First-principles data

Compound, Space group, Case, experiment, Functional, Volume per atom [A^3/atom]
Ti2Ru3Al3, P-4m2, -, -, PET-OMat-S (machine-learned potential), 14.7
orthorhombic MgZn₂S₃, "Pmm2, No. 25", -, -, DFT-r2SCAN, 20.6
V, Im-3m, +0.5% biaxial strain in the (110) plane, unstrained V (Im-3m): volume 13.89 Å³/atom (diffraction), DFT-r2SCAN, 13.3
orthorhombic Hf₃SnO₈, "Pmm2, No. 25", "ε_[100] = +1%, uniaxial", -, PET-OMAD-S (machine-learned potential), 11.1
tetragonal LiMg₁₄BiO₁₆, "P4/mmm, No. 123", biaxially strained by -1% in the (001) plane, -, DFT-PBEsol, 9.8
monoclinic In₅AlAs₆, "Cm, No. 8", "ε_[100] = -1.5%, uniaxial", -, PET-OMat-S (machine-learned potential), 28.3
trigonal Y₂O₂Se, "P-3m1, No. 164", -, -, DFT-PBEsol, 16.8
SnGeSi3, R3m, -, -, DFT-r2SCAN, 23.4
monoclinic SiCO₄, "P2₁, No. 4", biaxially strained by +0.8% in the (010) plane, -, DFT (LDA), 10.1
trigonal NbMoS₂Se₂, "P3m1, No. 156", biaxially strained by -1.6% in the (0001) plane, -, PBE+D3(BJ), 18.7
WO3, P-421m, +1% uniaxial strain along [110], unstrained WO3 (P21/c): volume 13.22 Å³/atom (diffraction), DFT-r2SCAN, 14.0
monoclinic ordered Hg₀.₂₅Zn₀.₇₅S₀.₇₅Te₀.₂₅, "Cm, No. 8", "ε_[001] = -0.75%, uniaxial", -, MACE-MPA-0 (machine-learned potential), 23.9
trigonal ordered In₀.₅Al₀.₂₅Ga₀.₂₅S₀.₂₅Se₀.₇₅, "P3m1, No. 156", "ε_[1-100] = -0.8%, uniaxial", -, PBE+D3(BJ), 25.9
orthorhombic WAg, "Cmmm, No. 65", -, -, DFT-PBEsol, 16.1
trigonal NbMoN₂, "P-3m1, No. 164", under 10 GPa pressure, -, WC, 10.0
Ti3VO8, Immm, -0.5% uniaxial strain along [010], -, DFT-PBE, 10.5
trigonal InGaAlN₃, "P3m1, No. 156", biaxially strained by -0.75% in the (0001) plane, -, MACE-MPA-0 (machine-learned potential), 12.4
tetragonal WVN₂, "P4/mmm, No. 123", -, -, SevenNet-l3i5 (machine-learned potential), 9.6
trigonal CaMg₂Sb₂, "P-3m1, No. 164", -, volume 28.51 Å³/atom (diffraction), PET-OMat-S (machine-learned potential), 28.9
orthorhombic PbGe₇, "Pmm2, No. 25", -, -, DFT-PBE, 26.1
rhombohedral ordered Ta₀.₅Nb₀.₅C, "R-3m, No. 166", biaxially strained by -1.5% in the (0001) plane, -, PET-OMat-S (machine-learned potential), 11.1
w-BN, P63mc, -1% biaxial strain in the (11-20) plane, unstrained BN (F-43m): volume 5.91 Å³/atom (diffraction), PET-OMat-S (machine-learned potential), 5.9
ZrTi3O8, P2, +0.8% uniaxial strain along [001], -, DFT-r2SCAN, 10.8
BaSrTi2O6, R3m, -, -, PET-MAD-S 1.6 (machine-learned potential), 12.5
tetragonal Y₂CuGa₈, "P4/mmm, No. 123", -, -, DFT-PBE, 18.9
BaTaAsO2, P4/mmm, -, -, SevenNet-l3i5 (machine-learned potential), 17.9
CdHgSSe, R3m, -, -, PET-OMat-S (machine-learned potential), 28.4
TaNb7C8, P2/m, -1% biaxial strain in the (001) plane, -, PET-OMat-S (machine-learned potential), 11.3
tetragonal ordered InP₀.₅As₀.₅, "P-4m2, No. 115", biaxially strained by +1.6% in the (110) plane, -, GFN1-xTB (tight binding), 27.5
cubic Au₄InSb, "F-43m, No. 216", -, -, SevenNet-0 (machine-learned potential), 21.3
rock salt CaSe, "Fm-3m, No. 225", -, -, PBE+D3, 25.8
β-SnSe, -, biaxially strained by +1.6% in the (010) plane, unstrained SnSe (Fm-3m): volume 27.27 Å³/atom (diffraction), r²SCAN+rVV10, 27.3